Computed values

TiW2S8 [P-3m1] by r2SCAN+D3(BJ) → effective mass of electrons 1.03 mₑ
GeAs2O7 [P63/m] by AK13 → effective mass of electrons 0.58 mₑ
CaO [Pm-3m], at 2 GPa by SCAN+rVV10 → effective mass of electrons 0.60 mₑ; vs expt.: CaO (phase not stated) at ambient pressure: electron mass 0.5 m_e (700 K, Hall mobility)
IrBiF6 [R-3] by LDA → effective mass of electrons 0.95 mₑ
wurtzite ZnSe, -1.5% uniaxial strain along [1-100] by r2SCAN → effective mass of electrons 0.13 mₑ; vs expt.: unstrained ZnSe (F-43m): electron mass 0.17 m_e
CdPb3Se2Te2 [R-3m], -0.75% biaxial strain in the (11-20) plane by r2SCAN → effective mass of electrons 0.16 mₑ
C8H6S2 [P21/c], -0.75% uniaxial strain along [001] by HSE06+D3 → effective mass of electrons 2.60 mₑ
C3H20N4O10 [Fmm2], at 1 GPa by PBEsol+D3 → effective mass of electrons 0.65 mₑ
Mg3S2Se [R3m] by HSE06 → effective mass of electrons 0.25 mₑ
C10H4Cl2N4Te4 [P21/c] by r2SCAN+D3(BJ)-ATM → effective mass of electrons 0.59 mₑ
AuRb5O2Se [P4/mmm] by r2SCAN → effective mass of electrons 0.94 mₑ
CsAlS2 [C2/c], -2.25% uniaxial strain along [010], other dimensions held by r2SCAN → effective mass of electrons 0.34 mₑ
TiMgO3 [P4mm] by LDA+U → effective mass of electrons 0.54 mₑ
CaNaAs [F-43m], on the lattice of NaCaP by PBEsol+D3 → effective mass of electrons 0.73 mₑ
C6H5FN2 [P-1], at 4 GPa by EV93 (remark: doubtful) → effective mass of electrons 5.12 mₑ
Fr3HI2 [P-3m1] by HLE17 → effective mass of electrons 0.57 mₑ
SrLu2HfO6 [R-3], on the lattice of SrLa2HfO6 by LAK → effective mass of electrons 0.44 mₑ
C16H10ZnN4S4 [C2], -1% biaxial strain in the (010) plane by r2SCAN+D3(BJ)-ATM → effective mass of electrons 2.67 mₑ
C2Cl4N3P [Cmcm], at 1 GPa by LDA (remark: doubtful) → effective mass of electrons 2.54 mₑ
PtRb2BrCl2I [Amm2] by PBEsol → effective mass of electrons 0.60 mₑ
Pb2CaTe3 [P-3m1] by r2SCAN → effective mass of electrons 0.20 mₑ
MnGeO2 [Cmc21] by mBJ (remark: doubtful) → effective mass of electrons 1.39 mₑ
BNH2 [P43212], at 1 GPa by r2SCAN+D3(BJ) → effective mass of electrons 1.49 mₑ
CsRb2AsO4 [I-42m] by PBEsol → effective mass of electrons 0.41 mₑ
KPN2 [Fd-3m] by PBEsol → effective mass of electrons 0.49 mₑ
SrSbAsO6 [P-31m] by TASK → effective mass of electrons 0.71 mₑ
cubic SrSnO3 [Pm-3m], -1.5% biaxial strain in the (111) plane by HSE03 → effective mass of electrons 0.24 mₑ
Ta2SrPb3O9 [P-3m1] by PBEsol → effective mass of electrons 0.51 mₑ
CIN [P4/nmm] by HSE06+D3 → effective mass of electrons 1.21 mₑ
NaSbO3 [Cmcm], -1% uniaxial strain along [010] by PBEsol → effective mass of electrons 0.48 mₑ
C12H4Cl4S4 [P21/c], at 1 GPa by rVV10 (remark: doubtful) → effective mass of electrons 5.34 mₑ
Mg4Ge3Se5Te2 [R3m], -3% biaxial strain in the (0001) plane, other dimensions held by PBEsol → effective mass of electrons 0.23 mₑ